Calculated properties

According to r2SCAN meta-GGA, Mg19C3N7S2I (space group P63/mmc) has a magnetic moment per atom of 0.00 Bohr magnetons per atom.
At the r2SCAN meta-GGA level, Nb4Mo2AlBi (100) (space group Pmmm) shows a surface energy σ of 2.03 J/m2.
According to HSE06 hybrid DFT, Mg3MoN4 (space group P2/c) has a computed band gap of 1.89 eV.
According to HSE06, with r²SCAN's spin-orbit correction, Zn2GeSe4 (space group I-4) (light: 520, lifetime: 1, gap: HSE06, bands: semilocal) has a computed band gap Eg in the photovoltaic cell of 1.92 eV.
At the r²SCAN+rVV10 level, Cu2PF (space group P-1) shows a ΔHf of -0.85 eV atom⁻¹.
According to r²SCAN+rVV10, Y2Rh2IrAuHg2 (space group Pmmm) has an E_compound − E_competing phases of 70 meV per atom and an electronic density of states at the Fermi level N(EF) of 0.20 per eV per atom.
At the r²SCAN+rVV10 level, Mn2PdBi2 (space group P3m1) shows a V/N of 22.4 Å³ per atom.
According to PBEsol+DMFT at 600 K, MnTh2CN2 (space group Immm) (double counting: following, bands: pbesol, kelvin: 600) has a percentage of magnetic-ion-derived states at the poorer edge of the DMFT gap Eg, reported as 0 if Eg is zero or set by a wide band of 0.00 %.
At the r2SCAN meta-GGA level, Cu5RuO4 (space group P-1) shows a V/N of 11.3 Å³ per atom.
At the r²SCAN+rVV10 level, Sn2(PO4)F (space group P-421m) shows a magnetic moment per atom of 0.00 Bohr magnetons per atom.
At the r2SCAN meta-GGA level, α-nickel sulphide (11-22) (remark: may be polar) shows a surface energy σ of 1.05 J/m2.
At the r²SCAN+U level, Cu3FeSc3RhO9 (space group P3m1) (remark: the magnetic order is undecided) shows a magnetic moment per atom of 0.10 Bohr magnetons per atom.
As measured, HfO2 (P21/c) has a volume of 11.53 Å³/atom (diffraction). At the r²SCAN+rVV10 level, rutile hafnium dioxide shows a V/N of 12.5 Å³ per atom.
According to r2SCAN meta-GGA, Mg6Sc7Ti5S24 (space group P-3m1) (remark: the magnetic order is undecided) has a magnetic moment per atom of 0.12 Bohr magnetons per atom.
According to DFT (PBEsol), Ru3Rh (space group P63/mmc) has a ΔHf of 0.07 eV atom⁻¹.
At the HSEsol level, Cs2RbNbSe4 (space group Cmc21) shows a computed Eg (direct) of 2.81 eV, a computed energy gap including spin-orbit interaction of 2.77 eV, a ρ_calc of 4.12 g/cm^3 and an E_compound − E_competing phases of 39 meV per atom.
At the r²SCAN+rVV10 level, 2H-VS2 (space group P63/mmc) shows a V/N of 17.6 Å³ per atom.
At the r2SCAN meta-GGA level, Sr3PtN2S2 (space group P-4m2) shows a largest atomic magnetic moment of 0.47 μB, a net magnetization of 0.00 T, an absolute spin polarisation at the Fermi level of 0.00 % and an energetic preference for ferromagnetism over the lowest-lying alternative ordering of -35 meV per magnetic atom.
According to HSE06 hybrid DFT, VO2F (space group P1) has a computed band gap of 3.40 eV.
According to r2SCAN meta-GGA, Y2NbO5 (space group Pnma) has a ΔHf of -3.43 eV atom⁻¹.
According to r²SCAN+rVV10, Na3AgPd2Te4 (space group Pmn21) has a bulk modulus of 33 GPa.
According to r2SCAN meta-GGA, Ba3BiSnO4 (space group Aem2) has a ΔHf of -2.22 eV atom⁻¹.
According to HSE06+D3, LaNbF7 (space group P21) has a ΔHf of -3.64 eV atom⁻¹.
Experimentally, MoB (β, Cmcm) has a density of 8.4 g/cm³. According to r2SCAN meta-GGA, β-molybdenum monoboride (space group Cmcm) (without spin polarization) has a ρ_calc of 8.61 g/cm^3, a cohesive energy per atom of 6.42 eV atom⁻¹ and an electronic density of states at the Fermi level N(EF) of 0.427 per eV per atom.
At the r²SCAN+rVV10 level, NaZnBi (space group P63mc) shows a bulk modulus of 41 GPa.
According to r²SCAN+DMFT at 600 K with a fixed double counting, Pr4Mn8GeSi3C4 (space group Pm) (remark: 4f levels left out) has a percentage of magnetic-ion-derived states at the poorer edge of the DMFT gap Eg, reported as 0 if Eg is zero or set by a wide band of 0.00 %.
At the r2SCAN meta-GGA level, MoFe2Ga4 (space group I4/mmm) shows a ΔHf of -0.07 eV atom⁻¹.
In the lab, YCrO3 (Pnma) shows a bulk modulus of 208.4 GPa (synchrotron powder diffraction to 60 GPa). According to r²SCAN+U, YCrO3 (space group R3c) has a bulk modulus of 159 GPa.
According to r2SCAN meta-GGA, Cu5Si2 (space group P4/mmm) has a V/N of 12.4 Å³ per atom.
At the r2SCAN meta-GGA level, BaRh2SiS6 (space group P-1) shows a ΔHf of -1.04 eV atom⁻¹.
At the r²SCAN+U level, CuFeSc2O5 (space group Pna21) (remark: the magnetic order is undecided) shows a magnetic moment per atom of 0.00 Bohr magnetons per atom.
According to r2SCAN meta-GGA, Lu2RuO5 (space group C2/m) (remark: the magnetic order is undecided) has a largest atomic magnetic moment of 0.59 μB, a net magnetization of 0.12 T and an energetic preference for ferromagnetism over the lowest-lying alternative ordering of -1 meV per magnetic atom.